{"compound": "Fe2O6RuSb", "space_group": "No. 146", "method": "SevenNet-l3i5 (machine-learned potential)", "volume [Å³/atom]": 11.4}
{"compound": "Mg2CdZnO4", "space_group": "Pm", "system": "+2.25% shear strain between [001] and [010]", "method": "PBEsol", "energy relative to the unstrained cell [meV/atom]": 0.617, "shear stress [GPa]": 0.682}
{"compound": "ordered PtS0.5Se0.5Te", "space_group": "No. 6", "system": "-2% biaxial strain in the (001) plane", "method": "r2SCAN+rVV10", "volume [Å³/atom]": 21.4}
{"compound": "B3 aluminum phosphide", "method": "r2SCAN+D3(BJ)", "volume [Å³/atom]": 20.3}
{"compound": "CaF6Pd", "space_group": "No. 148", "system": "-1% biaxial strain in the (0001) plane", "method": "PBEsol", "strain normal to the (0001) plane [%]": 0.743}
{"compound": "rock-salt HfN", "space_group": "Fm-3m", "system": "on the lattice of ScN", "method": "PET-MAD-S 1.6 (machine-learned potential)", "shear modulus (Hill average) [GPa]": 139.3, "Young's modulus (Hill average) [GPa]": 357.1, "elastic constant C11 [GPa]": 626.7, "elastic constant C12 [GPa]": 95.26, "elastic constant C44 [GPa]": 87.66, "Poisson's ratio (Hill average)": 0.281, "measured": "unstrained HfN (Fm-3m): shear modulus 141 GPa (isotropic average), Young's modulus 420 GPa (ceramic, 298 K, stoichiometric, porosity unknown), C11 679 GPa (295 K, neutron scattering); unstrained HfN (cubic, Fm-3m): Poisson's ratio 0.25; unstrained HfN (rock salt, Fm-3m): C12 119 GPa, C44 150 GPa"}
{"compound": "Ba2O6SnTi", "space_group": "No. 123", "system": "-0.8% biaxial strain in the (100) plane", "method": "r2SCAN", "remark": "doubtful", "hole mass (harmonic mean over directions) [m_e]": 1.214}
{"compound": "ZrTiN2", "space_group": "P-6m2", "method": "PBEsol", "density of states within about 0.2 eV of the Fermi level [states/eV per atom]": 0.273}
{"compound": "CoMnOsSi", "space_group": "No. 216", "method": "PBEsol", "density of states within about 0.2 eV of the Fermi level [states/eV per atom]": 0.584, "mean Fermi velocity [10⁵ m/s]": 2.007, "spin polarisation near the Fermi level [%]": 98.30, "shear modulus (Hill average) [GPa]": 106.9, "Young's modulus (Hill average) [GPa]": 283.6, "elastic constant C11 [GPa]": 364.8}
{"compound": "SnSi3O8", "space_group": "P-4", "method": "PBE", "formation energy [eV/atom]": -2.37}
{"compound": "Ca2O8TeW", "space_group": "No. 82", "system": "-2% biaxial strain in the (100) plane", "method": "r2SCAN", "lattice constant c [Å]": 11.13, "density [g/cm³]": 5.613, "mean distance to the nearest neighbour [Å]": 1.913, "shortest distance from O to its first shell of neighbours [Å]": 1.793, "longest distance from O to its first shell of neighbours [Å]": 1.834, "strain normal to the (100) plane [%]": 1.948}
{"compound": "Hg2S2SeZn", "space_group": "No. 156", "system": "-3% uniaxial strain along [1-100]", "method": "PET-OMat-S (machine-learned potential)", "remark": "without LO-TO splitting", "highest zone-center phonon frequency [cm-1]": 275}